DFT results

We ran r²SCAN-L on AsCs₃ in P6₃cm, hexagonal and found that its lattice constant a is 10.834 Å and its lattice constant c is 11.214 Å. In experiments on it, a = 10.783, c = 11.147 Å (single crystal, 293 K, single-crystal X-ray diffraction). We ran QSGW with the vertex on scheelite-type MoO₄Pb (r²SCAN-relaxed geometry) and found that its theoretical least direct gap is 4.88 eV. When tetragonal BiIO in P4/nmm, tetragonal is calculated with r2SCAN (remark: the highest of several in any direction), the LO phonon at Γ is 492 cm⁻¹. We ran B3LYP on LaP₁₂Ru₄ in Im3̄, cubic and found that its bulk modulus is 157 GPa. Experiment gives it a bulk modulus of 172 GPa (filled skutterudite).